Calculations on the gallium aluminum arsenide GaAlAs2 (space group P3m1, No. 156) (+1.2% biaxial strain parallel to (0001)) with PBE (remark: doubtful) yield an average electronic part of the relative permittivity of 12.62 and a zero-frequency electronic refractive index (directional average) of 3.552.
With PBEsol, we obtain for the magnesium cadmium selenide MgCd2Se3 (space group Cmc21, No. 36) (same cell size and shape as MgCd2S3) an average electronic part of the relative permittivity of 6.252 and a zero-frequency electronic refractive index (directional average) of 2.501.
With PBEsol, we obtain for rock-salt BaSe an average electronic part of the relative permittivity of 5.497, a zero-frequency electronic refractive index (directional average) of 2.345 and a signed birefringence (nε − nω) of 0.000. As measured, BaSe (Fm-3m) has an electronic permittivity of 4.9 (rock-salt) and a refractive index of 2.268 (B1, at 589 nm).
Calculations on HfZrS4 (space group P-4m2) with PBE (remark: doubtful) yield an average electronic part of the relative permittivity of 12.83 and a zero-frequency electronic refractive index (directional average) of 3.583.
Calculations on the scandium indium nitride ScInN2 (space group R-3m, No. 166) (+0.75% strain applied along the [0001] axis) with PBEsol yield an average electronic part of the relative permittivity of 9.389.
With PBE, we obtain for the rubidium platinum carbide Rb2PtC2 (space group P-3m1, No. 164) (same cell size and shape as K2PtC2) (remark: doubtful) an average electronic part of the relative permittivity of 7.258 and a zero-frequency electronic refractive index (directional average) of 2.694.
Calculations on BAs (space group F-43m) (on the lattice of BP) with r2SCAN yield an average electronic part of the relative permittivity of 8.889, a zero-frequency electronic refractive index (directional average) of 2.981 and a signed birefringence (nε − nω) of 0.000. In the lab, unstrained BAs (F-43m) shows a refractive index of 3.29 (at 657 nm, Fabry-Perot interference).
Calculations on cubic BSb with r2SCAN yield an average electronic part of the relative permittivity of 10.82, a zero-frequency electronic refractive index (directional average) of 3.289 and a signed birefringence (nε − nω) of 0.000.
With PBE+D3(BJ), we obtain for BiTeCl (space group P63mc) (remark: doubtful) an average electronic part of the relative permittivity of 9.489 and a zero-frequency electronic refractive index (directional average) of 3.080.
Calculations on the silver aluminum oxide AgAlO2 (space group Pna21, No. 33) with PBEsol (remark: doubtful) yield an average electronic part of the relative permittivity of 4.467 and a zero-frequency electronic refractive index (directional average) of 2.114.
With PBE, we obtain for CaTiO3 (space group Amm2) an average electronic part of the relative permittivity of 5.644 and a zero-frequency electronic refractive index (directional average) of 2.376. When CaTiO3 (Pnma) is measured, the electronic permittivity is 6 (square of refractive index). When CaTiO3 (perovskite, Pnma) is measured, the refractive index is 2.34 (mean index).
Calculations on the aluminum indium nitride Al3InN4 (space group Pm-3m, No. 221) with PBE yield an average electronic part of the relative permittivity of 5.944.
With PBEsol, we obtain for CsCl-type TlI an average electronic part of the relative permittivity of 7.703, a zero-frequency electronic refractive index (directional average) of 2.776 and a signed birefringence (nε − nω) of 0.000. When it is measured, the refractive index is 2.78 (cubic, at 589 nm). When TlI (Cmcm) is measured, the electronic permittivity is 7.7 (square of refractive index, labelled sodium D line).
With AM05, we obtain for InAlN2 (space group P3m1) (+1.5% biaxial strain in the (0001) plane, other dimensions held) (remark: doubtful) an average electronic part of the relative permittivity of 6.661 and a zero-frequency electronic refractive index (directional average) of 2.581.
With PBE, we obtain for SnSiO4 (space group Cmmm, No. 65) an average electronic part of the relative permittivity of 4.062 and a zero-frequency electronic refractive index (directional average) of 2.016.
With r2SCAN, we obtain for rock-salt MgS (space group Fm-3m) an average electronic part of the relative permittivity of 4.898, a zero-frequency electronic refractive index (directional average) of 2.213 and a signed birefringence (nε − nω) of 0.000. In experiments on it, the electronic permittivity is 5.11 (rock-salt) and the refractive index is 2.271 (at 589 nm, 298 K).